bixbyite In2O3 (space group Ia-3), -1.5% biaxial strain in the (111) plane
functional: DFT-r2SCAN
lattice constant a: 10.11 Å
density: 7.147 g/cm³
mean distance to the nearest neighbour: 2.125 Å
shortest distance from O to its first shell of neighbours: 2.106 Å
longest distance from O to its first shell of neighbours: 2.260 Å
strain normal to the (111) plane: 1.506 %
lab value: unstrained In2O3 (D5_3, Ia-3): density = 7.179 g/cm³; unstrained In2O3 (cubic bixbyite, Ia-3): a = 10.117 Å

CdSnAsSb (space group I212121)
functional: DFT-r2SCAN
lattice constant a: 6.320 Å
lattice constant b: 6.389 Å
lattice constant c: 12.52 Å
density: 5.620 g/cm³
mean distance to the nearest neighbour: 2.703 Å

SiSSe (space group Cmmm, no. 65), at 2 GPa
functional: rev-vdW-DF2
lattice constant a: 7.842 Å
lattice constant b: 9.799 Å
lattice constant c: 3.491 Å
density: 3.444 g/cm³
mean distance to the nearest neighbour: 2.195 Å
shortest distance from Si to its first shell of neighbours: 2.143 Å
lab value: SiSSe (phase not stated) at ambient pressure: density = 2.67 g/cm³ (orthorhombic, shock-synthesised, X-ray density)

ordered Ga0.4Al0.6As (space group Imm2, no. 44)
functional: DFT-r2SCAN
lattice constant a: 4.015 Å
lattice constant b: 20.06 Å
lattice constant c: 5.672 Å
density: 4.326 g/cm³
mean distance to the nearest neighbour: 2.455 Å